DFT results

Formula	Space group	Case	lab value	Functional	Remark	Result
SiAs₂ (silicon diarsenide)	-	neutral silicon vacancy (site 2 of 2) in a sheet, supercell of 48 atoms	-	vdW-DF3-opt1	-	electron affinity 5.03 eV
L12 TiPd3	Pm-3m	Pt substituting for Ti, 1 in 8	-	OFR2	-	substitution energy 2.20 eV
tetragonal CoPt₄Zn	P4/mmm	(110) facet, thickness t = 5.8 Å	-	r2SCAN	-	density of states within about 0.2 eV of the Fermi level 0.890 states/eV per atom; spin polarisation near the Fermi level -29.55 %; largest spin moment on one atom 2.319 μB
orthorhombic Ti₃Co₅	Cmmm	-	-	PBEsol	-	density of states within about 0.4 eV of the Fermi level 0.771 states/eV per atom; spin polarisation near the Fermi level -9.27 %; largest spin moment on one atom 0.341 μB
orthorhombic Ag₈Au₂Sn₂BiSb₃	Fmm2	-	-	r2SCAN	-	formation energy 0.11 eV/atom
triclinic LaPdAl₁₁	P1̄	neutral oxygen interstitial, 26-atom host supercell, chemical potentials taken from the elemental phases	-	r2SCAN	-	formation energy -4.09 eV
Nb2VS6	Cm	-	-	r2SCAN+rVV10	doubtful: it includes the strain energy of another functional's geometry	energy of mixing from NbS2 and VS2 in the R3m structure -7.739 meV/atom
orthorhombic Ta₅VFeIr	Pmm2	-	-	PET-OMat-S (machine-learned potential)	-	transverse speed of sound in a polycrystal 2.445 km/s; elastic Debye temperature 321.2 K
monoclinic Sc₂InN₃	C2/c	neutral antisite indium on the scandium sublattice (site 2 of 2), 36-atom host supercell, chemical potentials taken from the elemental phases	-	PET-OMat-S (machine-learned potential)	-	formation energy 4.61 eV
orthorhombic Ba₃Ga₂Ge₂	Immm	(010) facet, thickness t = 7.5 Å	-	HSE06	doubtful: it includes the strain energy of another functional's geometry	surface energy 0.83 J/m2
HfSnO4	-	(001) film, about 10 Å thick (on the ordered crystal's own axes)	-	HSE06	-	calculated band gap 3.99 eV
monoclinic Fe₂Co₈Ni₅Pd	Cm	-	-	r2SCAN	-	density of states within about 0.4 eV of the Fermi level 0.897 states/eV per atom; spin polarisation near the Fermi level -68.74 %; largest spin moment on one atom 2.957 μB; energy of mixing from FeCo4Pd3 and FeCo4Ni3 in the Pm structure 7.209 meV/atom
rhombohedral Sc₄AgIn₂Ga	R3̄m	(101̄0) facet, thickness t = 5.6 Å	-	optPBE-vdW	doubtful: it includes the strain energy of another functional's geometry	surface energy 1.24 J/m2
tetragonal Hf₄Rh₃Zn	I4/mmm	(100) facet, thickness t = 9.2 Å	-	PBEsol	-	density of states within about 0.2 eV of the Fermi level 0.672 states/eV per atom
GeSiO4	P-421m	(001) surface, 11.2 Å film	-	r2SCAN	-	calculated band gap 1.63 eV
FrRbCu2Te2	Cm	-	-	PBEsol	-	bulk modulus 21 GPa
Ge8S3Se4Te	Cm	neutral Ge vacancy (site 2 of 8), 48-atom cell, from the pure elements	-	PBEsol	-	formation energy 0.38 eV
monoclinic ordered SnS₀.₅Se₁.₅	Cm	2D slab, N = 2 layers	-	HSE06+D3	doubtful	ionization potential 6.51 eV
CdO	I4/m	-	CdO (Fm-3m): optical gap = 2.5 eV (direct)	DD-PBE0	-	calculated widest gap near the Fermi level 1.930 eV; calculated gap between filled and empty levels 1.930 eV
cubic MnO₂ (manganese dioxide)	Fd3̄m	-	MnO2 (P42/mnm): ordered moment = 2.34 μB (for Mn); MnO2 (β, P42/mnm): band gap = 0.26 eV	r2SCANh	not the ground state	calculated widest gap near the Fermi level 2.689 eV; calculated gap between filled and empty levels 2.689 eV; largest spin moment on one atom 2.780 μB
Tl2ZnF4	I4/mmm	(001) surface, 20.7 Å film	-	HSE06	-	surface energy 0.05 J/m2
tetragonal Ca₃Pd₂Ag	P4/mmm	(110) facet, thickness t = 10.0 Å	-	HSE06	-	work function 2.92 eV
alpha-GeTe	R3m	Nb substituting for Ge, 1 in 27	undoped GeTe (R3m): optical gap = 0.8 eV (crystalline, approximate absorption edge, probably Burstein-shifted above the true gap)	RS-DDH	-	calculated widest gap near the Fermi level 0.500 eV; calculated gap between filled and empty levels 0.500 eV; net spin moment of the cell 3 μB; largest spin moment on one atom 1.963 μB
gamma-zirconium monohydride	-	-	-	r2SCAN+rVV10	doubtful	mean Fermi velocity 3.460 10⁵ m/s
rhombohedral PrC₃O₆H₃	R3m	neutral oxygen vacancy (2-fold site), supercell of 26 atoms	-	HSE12s	-	calculated gap between filled and empty levels 3.604 eV; net spin moment of the cell 4 μB; largest spin moment on one atom 1.912 μB
orthorhombic Hg₃STe₂	Cmc2₁	-	-	PET-OMAD-S (machine-learned potential)	-	volume 31.2 Å³/atom
SrHfPd2	P4/mmm	-	-	PBEsol	-	density of states within about 0.2 eV of the Fermi level 0.599 states/eV per atom; mean Fermi velocity 4.656 10⁵ m/s
orthorhombic Mg₆Ga₅Al	Immm	(001) facet, thickness t = 19.2 Å	-	PBEsol	-	calculated band gap 0.00 eV
Ca₂CdO₃	-	(001) thin film, t_film ≈ 10 Å, surface ∥ parent {110}_cubic, outermost Ca → Mg	-	PBEsol+D4	-	ionization potential 4.52 eV
monoclinic CeCoC₂	Cc	(010) facet, thickness t = 10.4 Å	-	r2SCAN	-	mean distance to the nearest neighbour 1.806 Å; distance between the film's outermost nuclei 9.060 Å; shortest distance between two atoms 1.350 Å
cubic CaAu₇	Fm3̄m	-	-	rVV10	-	density of states within about 0.4 eV of the Fermi level 0.339 states/eV per atom
trigonal TaSeTe	P3m1	2D slab, N = 2 layers	-	rev-vdW-DF2	-	density of states within about 0.2 eV of the Fermi level 0.672 states/eV per atom